Calculations on Y₄O₄S₃ (No. 38) with HSE06 hybrid DFT yield a computed E_gap of 3.1 eV.

Calculations on Sr₂GeTe₂S₂ (No. 11) with HSE06 hybrid DFT yield a computed E_gap of 1.1 eV.

Calculations on Zn₃Al₂S₆ (No. 146) with HSE06 hybrid DFT yield a computed E_gap of 3.9 eV.

Calculations on PbSb2O6-type calcium metaantimonate with evGW0 yield a computed E_gap of 6.1 eV. When CaSb2O6 (P-31m) is measured, the band gap is 3.6 eV (layered structure).

Calculations on Al₃Bi₂Te (No. 139) with r2SCAN+rVV10 yield a computed E_gap of 0.0 eV.

Calculations on GdZnAsO (No. 129) with HSE06 hybrid DFT yield a computed E_gap of 1.8 eV.

Calculations on Sr₂GaNbO₆ (No. 87) with DD-r2SCANH with spin-orbit coupling yield a computed E_gap of 5.8 eV. In experiments on Sr2GaNbO6 (I4/m), the band gap is 3.8 eV (powder, diffuse reflectance).

With DD-r2SCANH with spin-orbit coupling, we obtain for orthorhombic Y₂TiO₅ a computed E_gap of 6.2 eV.

With HSE06 hybrid DFT, we obtain for Sr2MnSbO6 (I4/m) a computed E_gap of 2.0 eV.

Calculations on MgSn(BO3)2 (R-3) with r2SCANh yield a computed E_gap of 5.7 eV.

Calculations on defect chalcopyrite mercury gallium telluride with DD-r2SCANH with spin-orbit coupling yield a computed E_gap of 1.3 eV.

Calculations on andalusite (Al₂SiO₅) with HSE06 hybrid DFT yield a computed E_gap of 6.8 eV. In the lab, it shows a band gap of 9.2 eV (andalusite, 300 K, normal-incidence specular reflectance).

Calculations on Cd₃SeS₂ (No. 9) with HSE06 hybrid DFT yield a computed E_gap of 1.9 eV.

Calculations on BaBe3O4 (P-62c) with HSE06 hybrid DFT yield a computed E_gap of 5.9 eV.

Calculations on Zn₂Fe₃GaO₈ (No. 166) with r2SCAN+U yield a computed E_gap of 1.9 eV.

Calculations on manganese(II) orthosilicate (Mn₂SiO₄) (No. 122) with HSE06 hybrid DFT yield a computed E_gap of 3.9 eV.